r2SCAN+D3(BJ) run on B1 In1 Sb2 (P-4m2, no. 115) finished: density of states within about 0.4 eV of the Fermi level = 0.115 states/eV per atom
PBEsol run on Ga2 In1 N3 (P63mc, no. 186), neutral missing gallium atom (VGa) (site 1 of 2), simulation box of 36 atoms finished: mean outward shift of the defect site's first shell of neighbours = 0.273 Å, largest shift of a host atom = 0.377 Å
WC run on PtSn4-type IrSn4, (110) surface plane, 5.6 Å thick finished: density of states within about 0.2 eV of the Fermi level = 0.560 states/eV per atom
PBEsol run on stishovite (silica) (P42/mnm, no. 136), (110) surface plane, 14.8 Å thick finished: surface energy = 1.4 J/m2 [observed: SiO2 (amorphous): mean surface energy = 0.259 J/m² (296 K, surface enthalpy, dried precipitated silica gel, heat of solution calorimetry)]
SevenNet-l3i5 (machine-learned potential) run on HZO (Pmmn, no. 59) finished: volume = 12 Å³/atom
LDA run on Bi2 Ge1 Te4 (R3m, no. 160), two-dimensional (2D) nanosheet, 1-layer (remark: doubtful) finished: ionization potential = 4.8 eV
LDA run on Ge1 In1 O7 Sc1 Si1 (P1, no. 1) finished: volume = 12 Å³/atom
PBEsol run on As1 Bi1 In12 P6 Sb4 (Cm, no. 8) finished: calculated band gap = 0.0 eV
r2SCAN+D3(BJ) run on S2 Sn1 Te2 Ti1 (P3m1, no. 156), neutral missing tellurium atom (VTe) (next to 3 Ti), simulation box of 24 atoms finished: density of states within about 0.4 eV of the Fermi level = 0.551 states/eV per atom
PBE run on stannite Cu2HgSnSe4 (I-42m), Mn substituting for Cu, 12.5% Mn (remark: doubtful: the moment doesn't fit the electron count, so bands are partly filled on this k-mesh) finished: net spin moment of the cell = 4.37 μB, largest spin moment on one atom = 4.014 μB
SevenNet-0+D3(BJ) (machine-learned potential) run on K3 Na4 Rb1 Te4 (P-43m, no. 215) finished: shear modulus (Hill average) = 3.13 GPa, Young's modulus (Hill average) = 8.78 GPa, highest zone-centre vibration of the computed cell = 149.2 cm⁻¹, energy of mixing from RbNaTe and KNaTe in the F-43m structure = 0.567 meV/atom, Poisson's ratio (Hill average) = 0.405, longitudinal speed of sound in a polycrystal = 2.607 km/s
PBE run on As1 P1 V2 (Amm2, no. 38) (remark: doubtful: it includes the strain energy of another functional's geometry) finished: formation energy = -0.6 eV/atom
PBEsol run on Ge1 Si3 (Amm2, no. 38), arsenic replacing germanium (AsGe), doped at 1 in 8, biaxially strained by +0.75% in the (11-20) plane finished: substitution energy = 0.3 eV
PBEsol run on monoclinic titanium monoxide finished: density of states within about 0.2 eV of the Fermi level = 0.393 states/eV per atom
r2SCAN run on Ba (Im-3m), Cs substituting for Ba, 1 in 32 (remark: doubtful: it includes the strain energy of another functional's geometry) finished: substitution energy = 0.7 eV
PBE run on Co1 Fe4 (I4/m, no. 87), (110) surface plane, 13.5 Å thick finished: work function = 4.0 eV
PBE run on Co2 Fe4 Mn1 Pt1 (P4/mmm, no. 123) finished: volume = 12 Å³/atom
HSE06 run on ZnSiN2 (P3m1), O substituting for N (next to 3 Si and 1 Zn), 1 in 18 (remark: doubtful: the moment doesn't fit the electron count, so bands are partly filled on this k-mesh) finished: calculated widest gap near the Fermi level = 1.065 eV, calculated gap between filled and empty levels = 0.000 eV, net spin moment of the cell = 0.500 μB, largest spin moment on one atom = 0.013 μB
PBE run on Cu2 Ru4 Ta3 Ti3 (P-3m1, no. 164), (10-10) surface plane, 11.4 Å thick finished: density of states within about 0.2 eV of the Fermi level = 0.720 states/eV per atom
PBE0@PBE run on O6 Sn1 Sr2 Zr1 (I4/m, no. 87) finished: calculated band gap = 6.5 eV
PBE+D3(BJ) run on Mo4 S7 Se1 (Pm, no. 6), arsenic replacing sulfur (AsS) (site 2 of 7), x_As = 14.3% finished: lattice constant a = 5.494 Å, lattice constant b = 3.175 Å, lattice constant c = 12.09 Å, mean distance from the doped site to its 3 nearest neighbours = 2.539 Å, change in volume per atom = -0.005 %
PBE+D3(BJ) run on rhombohedral Sb2Te3 (R-3m), sheet, 1 layer finished: hole mass (harmonic mean over directions) = 0.220 m_e
LDA run on Hf2TiSnS8 (Pm), sheet, 1 layer finished: ionization potential = 6.5 eV
PBEsol run on Al2 Mg1, thin (0001)-oriented layer, ≈7-Å-thick layer, film plane {111} in the underlying cubic frame, outermost Al exchanged for Cd finished: mean distance to the nearest neighbour = 2.960 Å, height between the outermost atoms = 5.436 Å, distance from a replaced site to the nearest atom of the rest of the film = 3.211 Å
HSE06@PBE run on BiI (P-1), Br substituting for I (site 4 of 4), 1 in 16 finished: calculated widest gap near the Fermi level = 0.874 eV, calculated gap between filled and empty levels = 0.874 eV [observed: undoped BiI (C2/m): band gap = 0.09 eV (ARPES)]
r2SCAN+D3(BJ) run on As4 Cs1 F13 (I-4, no. 82), neutral missing fluorine atom (VF) (site 2 of 4), 36 atoms per supercell, pure elements as reference (remark: doubtful: it includes the strain energy of another functional's geometry) finished: formation energy = 4.4 eV
SevenNet-0 (machine-learned potential) run on delafossite PtCoO2, (11-20) surface plane, 7.0 Å thick finished: surface energy = 0.6 J/m2
PET-OMat-S (machine-learned potential) run on Hf1 O8 Ti2 Zr1 (P2, no. 3) finished: energy of mixing from ZrTiO4 and HfTiO4 in the Pnc2 structure = 0.404 meV/atom
LAK run on Hf1 N2 W1 (P-6m2, no. 187) finished: density of states within about 0.4 eV of the Fermi level = 0.145 states/eV per atom
PBEsol run on rutile vanadium dioxide finished: volume = 10 Å³/atom [observed: volume = 9.77 Å³/atom (diffraction)]
PET-OMat-S (machine-learned potential) run on rocksalt vanadium carbide finished: volume = 9 Å³/atom [observed: volume = 9.14 Å³/atom (diffraction)]
HSE06@PBE run on indium phosphide, thin (110)-oriented layer, approx. thickness 8 Å, As instead of the outermost P finished: calculated band gap = 1.6 eV